{"formula": "ZrTiZn4", "sg": "F-43m", "case": "neutral Zr vacancy, 24-atom cell", "xc": "DFT (PBEsol)", "density of states within about 0.4 eV of the Fermi level [states/eV per atom]": 0.752, "spin polarisation near the Fermi level [%]": -7.34, "largest spin moment on one atom [μB]": 0.925}
{"formula": "Pd₅Ag₂Te", "sg": "I4mm", "case": "Se_Te, 1 in 4", "xc": "r2SCAN meta-GGA", "substitution energy [eV]": 0.6}
{"formula": "Rh₂Co₃", "sg": "R3̄m", "case": "(101̄1)-oriented surface, 8.9 Å film", "xc": "r2SCAN meta-GGA", "density of states within about 0.2 eV of the Fermi level [states/eV per atom]": 0.984, "spin polarisation near the Fermi level [%]": -55.77, "largest spin moment on one atom [μB]": 2.211}
{"formula": "BaMnAl₃", "sg": "Pm3̄m", "case": "neutral V_Al, 40-atom cell", "xc": "rMS-RPBEl", "remark": "doubtful", "spin polarisation near the Fermi level [%]": -13.31, "net spin moment of the cell [μB]": 3.228, "largest spin moment on one atom [μB]": 2.589}
{"formula": "Ba₂Al", "sg": "C2/m", "case": "(110)-oriented surface, 8.8 Å film", "xc": "r2SCAN meta-GGA", "remark": "doubtful: a label or description may not fit the structure that was computed", "surface energy [J/m²]": 0.3}
{"formula": "Nb₄N₅", "sg": "I4/m", "xc": "r2SCAN meta-GGA", "volume [Å³ per atom]": 11, "expt.": "volume 11.28 Å³/atom (diffraction)"}
{"formula": "Hf2SSe3", "case": "neutral Hf vacancy (site 3 of 3) in a sheet, 36-atom cell, from the pure elements", "xc": "r2SCAN meta-GGA", "formation energy [eV]": 8.2}
{"formula": "Cs₇KCd₄Pb₄", "sg": "Cm", "case": "middle pair", "xc": "BEEF-vdW", "calculated widest gap near the Fermi level [eV]": 0.242, "calculated gap between filled and empty levels [eV]": 0.242}
{"formula": "TaCuZn₂", "sg": "P4mm", "case": "(110)-oriented surface, 7.9 Å film", "xc": "r2SCAN meta-GGA", "surface energy [J/m²]": 1.9}
{"formula": "MgRh₂Zn₂", "case": "film, in (100) orientation,, about 14 Å thick (on the ordered crystal's own axes), with In for the outermost Zn", "xc": "HSE12s", "density of states within about 0.2 eV of the Fermi level [states/eV per atom]": 0.282}
{"formula": "CuFeSb", "sg": "R-3m", "case": "Li substituting for Cu (6-fold site), 1 in 8", "xc": "HSE06 hybrid DFT", "remark": "doubtful: it includes the strain energy of another functional's geometry", "substitution energy [eV]": -0.7}
{"formula": "CoRhF₆", "sg": "R3̄", "case": "(112̄0)-oriented surface, 9.9 Å film", "xc": "HISS", "largest spin moment on one atom [μB]": 3.361}
{"formula": "Ba₃OS₂", "sg": "P3̄m1", "case": "neutral V_O, 24-atom cell", "xc": "B1WC", "remark": "doubtful: the moment doesn't fit the electron count, so bands are partly filled on this k-mesh", "calculated widest gap near the Fermi level [eV]": 1.529, "calculated gap between filled and empty levels [eV]": 0.000, "net spin moment of the cell [μB]": 1.5, "largest spin moment on one atom [μB]": 0.024}
{"formula": "TaMo3S4Se4", "sg": "Pm", "case": "sheet, 2 layers", "xc": "HSE06+D3(BJ)", "density of states within about 0.2 eV of the Fermi level [states/eV per atom]": 0.187}
{"formula": "TaCoSi", "sg": "Pnma", "case": "neutral Co_Ta, 24-atom cell", "xc": "DFT (PBEsol)", "density of states within about 0.4 eV of the Fermi level [states/eV per atom]": 0.622, "spin polarisation near the Fermi level [%]": -2.12, "net spin moment of the cell [μB]": 1.512, "largest spin moment on one atom [μB]": 0.979}
{"formula": "NiCu2Al3", "sg": "P4/mmm", "xc": "DFT (PBEsol)", "lowest optical phonon at the zone centre (negative if imaginary) [cm⁻¹]": 121.8}
{"formula": "CoNi₄Si₁₀", "sg": "I4/m", "case": "(100)-oriented surface, 8.5 Å film", "xc": "OFR2", "density of states within about 0.2 eV of the Fermi level [states/eV per atom]": 0.336}
{"formula": "CaRhGa₃", "sg": "I4mm", "xc": "HSE06 hybrid DFT", "calculated band gap [eV]": 0.0}
{"formula": "Sc₈Te₃Se", "sg": "Amm2", "xc": "r²SCAN+SOC", "remark": "doubtful: it includes the strain energy of another functional's geometry", "energy of mixing from Sc2Te and Sc2Se in the I4/mmm structure [meV/atom]": 14.53}
{"formula": "PtNiSi₂", "sg": "P2₁/m", "xc": "optB86b-vdW", "remark": "doubtful: it includes the strain energy of another functional's geometry", "formation energy [eV per atom]": -0.6}
{"formula": "BeCN₂", "sg": "I4̄m2", "case": "(100)-oriented surface, 8.9 Å film", "xc": "r²SCAN+rVV10", "electron affinity [eV]": 1.9}
{"formula": "CaFe₄Sb₁₂", "sg": "Im3̄", "case": "neutral V_Sb, 34-atom cell", "xc": "r²SCAN+rVV10", "density of states within about 0.4 eV of the Fermi level [states/eV per atom]": 0.448, "spin polarisation near the Fermi level [%]": -49.14, "net spin moment of the cell [μB]": 8.463, "largest spin moment on one atom [μB]": 2.458}
{"formula": "LaTeO₄F", "sg": "C2/m", "xc": "r²SCAN+D4", "calculated widest gap near the Fermi level [eV]": 3.868, "calculated gap between filled and empty levels [eV]": 3.868}
{"formula": "Fe₂RuNi₂Cu", "sg": "C2", "xc": "r2SCAN meta-GGA", "remark": "doubtful", "volume [Å³ per atom]": 12}
{"formula": "PVS₄", "sg": "P1̄", "xc": "N12", "density of states within about 0.4 eV of the Fermi level [states/eV per atom]": 0.395, "largest spin moment on one atom [μB]": 1.068}
{"formula": "Sr₈ZnBi₅", "sg": "I4̄", "case": "neutral Srᵢ, 28-atom cell", "xc": "r2SCAN meta-GGA", "largest shift of a host atom [Å]": 3.869}
{"formula": "LiRuO3", "sg": "R3c", "xc": "MACE-MPA-0 (machine-learned potential)", "remark": "without LO-TO splitting", "highest zone-center phonon frequency [cm⁻¹]": 651}
{"formula": "Fe₄Al₃Si", "sg": "P4/mmm", "case": "(110)-oriented surface, 4.0 Å film", "xc": "DFT (PBEsol)", "remark": "doubtful", "spin polarisation near the Fermi level [%]": -43.09}
{"formula": "K₂CuAgHf₂S₆", "sg": "Amm2", "xc": "HSE06 hybrid DFT", "mean distance from Ag to its 4 nearest neighbours [Å]": 2.467}
{"formula": "ZrIr₂Si", "sg": "Cmcm", "case": "(001)-oriented surface, 10.3 Å film", "xc": "r2SCAN meta-GGA", "mean distance to the nearest neighbour [Å]": 2.435, "distance between the film's outermost nuclei [Å]": 9.507, "shortest distance between two atoms [Å]": 2.297}
{"formula": "hexagonal YGaO₃", "sg": "P6₃cm", "case": "C_Ga, 1 in 6", "xc": "SevenNet-0 (machine-learned potential)", "substitution energy [eV]": 3.7}
{"formula": "Au₂Al", "case": "film, in (001) orientation,, about 11 Å thick, with Ag for the outermost Au", "xc": "optPBE-vdW", "work function [eV]": 4.2}